Simulation summary

Task: estimate the HSE06 result for ZrSnS<sub>4</sub> (Pmn2<sub>1</sub>) (remark: doubtful: it includes the strain energy of another functional's geometry).
Answer: formation energy from the elements -1.00 eV atom⁻¹

Q: What does PBEsol give for the TaWMo<sub>2</sub>(1 1 0) surface (P4/mmm) (6.7 Å film)?
A: The WF is 4.79 eV.

Q: What does r2SCAN+D3(BJ)-ATM give for FrSnTe3 (P-1)?
A: The CBM effective mass is 0.67 mₑ.

Q: What does HSE03 give for a sheet of ZrSe2 (P-6m2) (3 layers) (remark: doubtful)?
A: The valence band maximum below the vacuum level is 5.93 eV.
In experiments on ZrSe2 (P-3m1), the ionisation energy is 6.12 eV (single crystal, (001) face, photoemission).